Calculated properties

According to HISS, the KCuH2(110) surface in No. 12 (4.2 Å film) has a calculated band-gap energy of 3.03 eV. At the HSE06 hybrid DFT level, the Co3Sn4(10-11) surface in No. 166 (10.3 Å film) shows a calculated band-gap energy of 0.00 eV. At the DFT-LDA level, the Co2Ga2Sn(0001) surface in No. 164 (14.6 Å film) shows a calculated band-gap energy of 0.00 eV. According to HSE06 hybrid DFT, SrIrCoO6 in No. 149 (remark: doubtful) has a calculated band-gap energy of 0.91 eV. At the HSE06 hybrid DFT level, MgHfZrIn in No. 47 shows a calculated band-gap energy of 0.00 eV. According to HISS, the (010) surface of MgZn4O5 in Immm (8.5 Å film) has a calculated band-gap energy of 3.73 eV. In experiments on Mg0.2Zn0.8O (wurtzite, P63mc), the band gap is 3.58 eV (film, 300 K, UV-Vis transmittance and reflectance). According to HSE06 hybrid DFT, Ca3Y3As2PS3 in No. 8 has a calculated band-gap energy of 1.07 eV. At the WC level, RhIn4 in No. 123 shows a calculated band-gap energy of 0.00 eV. According to SCAN+rVV10, InGa4AlAs5N in No. 143 has a calculated band-gap energy of 0.00 eV. According to DFT-LDA, Ga4Bi3SbS8 in R-3m has a calculated band-gap energy of 0.00 eV. At the HISS level, the (11-20) surface of BaMgAsH in P3m1 (6.8 Å film) shows a calculated band-gap energy of 2.45 eV. According to HSE06 hybrid DFT, the Cu2NiO3(100) surface in No. 59 (3.9 Å film) (remark: not the ground state) has a calculated band-gap energy of 1.54 eV. According to HSE06 hybrid DFT, the ThCl4(100) surface in No. 88 (12.9 Å film) has a calculated band-gap energy of 5.53 eV. At the r2SCAN meta-GGA level, Cd3S2Se in No. 43 shows a calculated band-gap energy of 1.34 eV. According to HSE06 hybrid DFT, the V2Ti2O7(010) surface in No. 12 (8.6 Å film) (remark: doubtful) has a calculated band-gap energy of 1.32 eV. According to DFT (PBEsol), Ti in No. 191 has a calculated band-gap energy of 0.00 eV. Experiment gives Ti (P63/mmc) a band gap of 0 eV (a metal, no gap). At the DFT-LDA level, the Ca3Ga2Ge4(010) surface in No. 12 (6.1 Å film) shows a calculated band-gap energy of 0.00 eV. According to HSEsol, Mg2HgZnS4 in No. 121 has a calculated band-gap energy of 2.78 eV. At the BLYP level, the ZnAl2Se4(101) surface in No. 121 (9.7 Å film) shows a calculated band-gap energy of 2.17 eV. In the lab, ZnAl2Se4 (I-4) shows a band gap of 3.52 eV (at 13 K, by optical spectroscopy, on a single crystal). At the HSE06 hybrid DFT level, Mg2Pd4AuBi in R-3m shows a calculated band-gap energy of 0.00 eV. At the AM05 level, LaYAsSb in No. 160 shows a calculated band-gap energy of 0.00 eV. According to SOGGA, Mg4La2PdPt in Amm2 has a calculated band-gap energy of 0.00 eV. According to HSE06 hybrid DFT, rhombohedral NdOF has a calculated band-gap energy of 4.85 eV. At the HSE06 hybrid DFT level, the RuCoNi(100) surface in No. 12 (15.7 Å film) shows a calculated band-gap energy of 0.00 eV. At the HSE06 hybrid DFT level, an isolated sheet of W2SeTe3 in No. 26 (3 layers) shows a calculated band-gap energy of 1.05 eV. At the EV93 level, the (11-20) surface of Sr2AsI in R-3m (18.2 Å film) shows a calculated band-gap energy of 1.21 eV. According to DFT (PBEsol), the Mg2Au3Bi(110) surface in No. 123 (4.7 Å film) has a calculated band-gap energy of 0.00 eV. At the r2SCAN meta-GGA level, KP in No. 19 shows a calculated band-gap energy of 1.36 eV. At the PBE0@PBE level, the Ba2TlPCl2(11-20) surface in No. 187 (8.9 Å film) shows a calculated band-gap energy of 1.90 eV. According to HSE06 hybrid DFT, the Pd5Sn(10-10) surface in No. 155 (4.2 Å film) has a calculated band-gap energy of 0.00 eV. At the SOGGA level, W4Ni3 in Cm shows a calculated band-gap energy of 0.00 eV. According to HSE06 hybrid DFT, Mg5STe4 in No. 119 has a calculated band-gap energy of 3.02 eV.